Calculated properties

With GGA-PBE, we obtain for AgAl [R-3m] (initial structure: CuPt type) a V/N of 17.0 A^3/atom.

With GGA-PBEsol, we obtain for AlGa6InN8 [Cm] a V/N of 11.7 A^3/atom.

With LDA, we obtain for NbO8P2Ta [I-4m2] a V/N of 10.4 A^3/atom.

With GGA-PBE, we obtain for O5Ta2 [Pmmn] ((100) plane strained biaxially by -0.75%) a V/N of 14.0 A^3/atom. When unstrained O5Ta2 (Pmmm) is measured, the volume is 12.73 Å³/atom (diffraction).

Calculations on AsGa3N2 [I-4m2] ((100) plane strained biaxially by -4.5%) with GGA-PBE yield a V/N of 14.3 A^3/atom.

With GGA-PBE, we obtain for LaInSb [I41md] (at 1.5 GPa) a V/N of 30.6 A^3/atom.

With GGA-PBEsol, we obtain for L10 TiGa [P4/mmm] a V/N of 15.1 A^3/atom.

Calculations on CaCuOS [Pmmm] (at 5 GPa) with GGA-PBE yield a V/N of 15.7 A^3/atom.

With GGA-PBE, we obtain for ordered Ga1.5Al0.5O3 [R3] a V/N of 9.8 A^3/atom.

With PET-OMat-S (machine-learned potential), we obtain for O6RuSr2Ti [P4/mmm] ((001) plane strained biaxially by +1.5%) a V/N of 12.6 A^3/atom.

Calculations on B4V3 [Immm] ((010) plane strained biaxially by -1%) with GGA-PBEsol yield a V/N of 8.2 A^3/atom. Measurements on unstrained B4V3 (Immm) find a volume of 8.62 Å³/atom (295 K, diffraction).

Calculations on Hf2N [P42/mnm] with PET-MAD-S 1.6 (machine-learned potential) yield a V/N of 15.3 A^3/atom.

With MACE-MPA-0 (machine-learned potential), we obtain for ScPb2BiO6 [P4/mmm] a V/N of 14.9 A^3/atom.

Calculations on GaInO6Sc2 [Cm] (ordered, space group Cm, 29% unlike pairs) with GGA-PBE yield a V/N of 12.5 A^3/atom.

Calculations on face-centered cubic Pt with GGA-PBE yield a V/N of 15.6 A^3/atom. Experimentally, it has a volume of 15.08 Å³/atom (diffraction).

Calculations on MoVS4 [P-6m2] (-2.4% biaxial strain in the (0001) plane) with PBE+D3(BJ) yield a V/N of 16.2 A^3/atom.

With MACE-MPA-0 (machine-learned potential), we obtain for Ni3PdSi2 [P-3m1] (P = 4.5 GPa) a V/N of 11.6 A^3/atom.

With MACE-MPA-0 (machine-learned potential), we obtain for NaNbO3 [R3c] a V/N of 12.6 A^3/atom. When it is measured, the volume is 11.93 Å³/atom (84 K, diffraction).

With PET-OMAD-S (machine-learned potential), we obtain for C5GeSi5Sn [R3] a V/N of 12.6 A^3/atom.

Calculations on ordered Mg0.75Zn0.25F2 [C2/m] with GGA-PBE yield a V/N of 11.6 A^3/atom.

With GGA-PBE, we obtain for NaCl-type BrCs ((001) plane strained biaxially by -4.5%) a V/N of 46.7 A^3/atom.

With GGA-PBEsol, we obtain for CuMg2Ti [P4/mmm] (P = 16 GPa) a V/N of 14.4 A^3/atom.

Calculations on AlB4Nb [Pmmm] with MACE-MPA-0 (machine-learned potential) yield a V/N of 8.9 A^3/atom.

Calculations on EuPd2Sn2 [P4/nmm] ((100) plane strained biaxially by +0.75%) with GGA-PBEsol yield a V/N of 22.1 A^3/atom.